DFT results

Crystal, Space group, Case, Theory, Remark, Result, lab value
cubic Zn2La, "Fd-3m, No. 227", at the lattice parameters of Zn2Gd, SCAN, "doubtful: the average over energy may be far from the value at the Fermi level itself, and can even change the other way", density of states within about 0.2 eV of the Fermi level 0.373 states/eV per atom, -
chalcopyrite AgInSe2, -, biaxially strained by +1% in the (110) plane, OFR2, doubtful: the gap is so narrow that the bands may be crossed or inverted, calculated smallest direct gap 0.102 eV, unstrained AgInSe2 (I-42d): band gap = 1.18 eV
L12 YAl3, -, -, PET-OMAD-S (machine-learned potential), -, lowest optical phonon at the zone centre (negative if imaginary) 157.7 cm⁻¹, -
orthorhombic GeSeTe, "Immm, No. 71", at p = 3 GPa, r2SCAN+D3(BJ)-ATM, -, calculated band gap 0.00 eV, -
hexagonal HfNiGe, "P-62m, No. 189", -, MS-PBEl, -, density of states within about 0.2 eV of the Fermi level 0.417 states/eV per atom, -
trigonal Ga3AlSe3S, "P3m1, No. 156", biaxially strained by +0.75% in the (0001) plane, HSE06+D3, -, "calculated smallest direct gap 2.082 eV; energy relative to the unstrained cell 0.813 meV/atom; mean in-plane stress, positive in tension 0.901 GPa", -
tetragonal Ca2CoNi3P4, "P-4m2, No. 115", -, PET-OMat-S (machine-learned potential), -, lowest optical phonon at the zone centre (negative if imaginary) 111.8 cm⁻¹, -
tetragonal V4W3, "I4/mmm, No. 139", -, N12, -, density of states within about 0.2 eV of the Fermi level 1.071 states/eV per atom, -
monoclinic Ca4Ir2Ni2AlGa, "C2, No. 5", -, optPBE-vdW, -, density of states within about 0.2 eV of the Fermi level 0.546 states/eV per atom, -
body-centered cubic Nb, -, -, vdW-DF-C09, -, density of states within about 0.2 eV of the Fermi level 1.541 states/eV per atom; mean Fermi velocity 5.588 10⁵ m/s, -
cubic Li3Ge, "Fm-3m, No. 225", -, HSE03, -, density of states within about 0.2 eV of the Fermi level 0.301 states/eV per atom; mean Fermi velocity 8.400 10⁵ m/s, -
tetragonal SrAu5Zn, "I-4m2, No. 119", -, r2SCAN+rVV10, "doubtful: the k-mesh, or the interpolation on it, may be too coarse", density of states within about 0.2 eV of the Fermi level 0.355 states/eV per atom, -
monoclinic Li8WSe3O16, "P2, No. 3", -, evGW0@PBEsol, -, onset of strong absorption (10 per μm) 5.991 eV; reflectance at 589 nm 8.269 %; refractive index at 589 nm 1.807; extinction coefficient at 589 nm 0.000; refractive index at 193 nm 2.216; extinction coefficient at 193 nm 0.355, -
stibnite-type Bi2S3, -, -2% uniaxial strain parallel to [001], r2SCAN+D3(BJ), -, lattice constant a 11.43 Å; lattice constant b 4.001 Å; lattice constant c 10.85 Å; density 6.886 g/cm³; mean distance to the nearest neighbour 2.662 Å; shortest distance from Bi to its first shell of neighbours 2.616 Å, "Bi2S3 (Pnma): a = 11.269, b = 3.972, c = 11.129 Å (diffraction, on the paper's own axes); unstrained Bi2S3 (orthorhombic, Pnma): density = 6.78 g/cm³ (298 K)"
monoclinic MgTa2O6, "C2/m, No. 12", -, r2SCAN, -, calculated band gap 4.93 eV, "MgTa2O6 (P42/mnm): optical gap = 4.28 eV (at an unstated temperature, from the absorption edge in transmission, on a single crystal)"
monoclinic Hf3Se4Te2, "C2/m, No. 12", -, OFR2, doubtful: it includes the strain energy of another functional's geometry, energy of formation -1.26 eV/atom, -
triclinic C9H6FNO3Te, "P-1, No. 2", -, HSE06+D3, doubtful: two programs disagree under rVV10, lattice constant b 6.806 Å, -
trigonal Pt3Nb2S8, "P-3m1, No. 164", -, rVV10, -, mean electron mass 1.07 m_e, -
hexagonal Hf6Bi2As, "P-62m, No. 189", at the lattice parameters of Hf6Sb2As, HSE06, -, density of states within about 0.2 eV of the Fermi level 0.472 states/eV per atom, -
tetragonal RuCu4Au4, "I4/mmm, No. 139", at the lattice parameters of RuCu4Ni4, HSE06, -, density of states within about 0.2 eV of the Fermi level 0.373 states/eV per atom, -
tetragonal Ag2CoSiTe4, "I-4, No. 82", -, PBEsol, not the ground state, net moment 0.31 μB/atom, -
CoRh2Pd2, I4/mmm, -, PBEsol, -, density of states within about 0.2 eV of the Fermi level 1.677 states/eV per atom; spin polarisation near the Fermi level 10.71 %; largest spin moment on one atom 1.561 μB, -
monoclinic BaHgIn, "C2/m, No. 12", at the lattice parameters of BaZnIn, PBEsol, -, density of states within about 0.2 eV of the Fermi level 0.690 states/eV per atom, -
MnCoAl2, P4/mmm, on the lattice of MnCoZn2, PBEsol+SOC, -, "density of states within about 0.2 eV of the Fermi level 0.659 states/eV per atom; largest spin moment on one atom 2.513 μB; largest orbital moment on one atom, in size 0.031 μB", -